DFT results

| crystal | space group | case | theory | result | measured |
|---|---|---|---|---|---|
| Cs2LiBiCl6 | P4/mmm | - | PET-OMat-S (machine-learned potential) | volume 33.5 Å³ per atom | - |
| Ba2TlReO6 | Fm-3m | - | LDA | calculated smallest direct gap 0.431 eV | - |
| Ti$_{3}$NbSi$_{2}$Ge$_{2}$ | Pmmm, orthorhombic | under an applied pressure of 4 GPa | r2SCAN | longest distance from Ti to its first shell of neighbours 2.948 Å; change in volume -2.823 % | - |
| cubic perovskite barium zirconium oxide | - | under +2.25% shear between [001] and [110] | LAK | mean electron mass 0.55 electron masses | - |
| WMo3Te8 | Pmm2 | +1.6% biaxial strain in the (010) plane | rev-vdW-DF2 | lattice constant a 3.591 Å; lattice constant b 13.96 Å; lattice constant c 6.222 Å; density 7.947 g/cm³; mean distance to the nearest neighbour 2.743 Å; shortest distance from Mo to its first shell of neighbours 2.742 Å | - |
| γ-GeTe | Pnma | +1% biaxial strain in the (001) plane | r2SCAN+rVV10 | volume 27.3 Å³ per atom | unstrained GeTe (Fm-3m): volume = 27.27 Å³/atom (diffraction) |
| SbVTe$_{4}$ | - | atomically thin sheet, ε$_{yy}$ = +3%, other strain components zero, y in-plane and ⊥ shortest lattice vector | PBEsol | net moment 0.15 μB per atom | - |
| Zr$_{5}$CN$_{4}$ | C2/m, monoclinic | (100) plane strained biaxially by +1.6%, remaining dimensions unchanged | r2SCAN | mean distance to the nearest neighbour 2.298 Å; shortest distance from Zr to its first shell of neighbours 2.282 Å; longest distance from Zr to its first shell of neighbours 2.378 Å | - |